1. monoclinic Ca1 P6 Pt1 in C2/m, monoclinic: DFT (PBEsol) (remark: without LO-TO splitting) highest-frequency Γ mode without LO–TO splitting 484 cm^-1
2. wurtzite LiBr: DFT (LDA) lowest optical phonon frequency at Γ (imaginary shown as negative) 41.81 cm^-1, mean electronic dielectric constant ε_∞ 2.952, directionally averaged long-wavelength refractive index 1.718, optical birefringence (extraordinary minus ordinary) 0.013 [measured: LiBr (Fm-3m): electronic permittivity = 3.16 (293 K), refractive index = 1.784 (at 589 nm, 298 K)]
3. orthorhombic Ag4 Au1 In1 in Cmmm, orthorhombic: hybrid DFT (HSE06) calculated bandgap 0.00 eV
4. rhombohedral Cr3 N2 in R-3c, rhombohedral: PBEsol+DMFT largest persistent d-electron local moment in the paramagnet 0.395 μ_B, largest instantaneous d-shell moment m_inst 2.002 μ_B, mass enhancement m*/m 1.444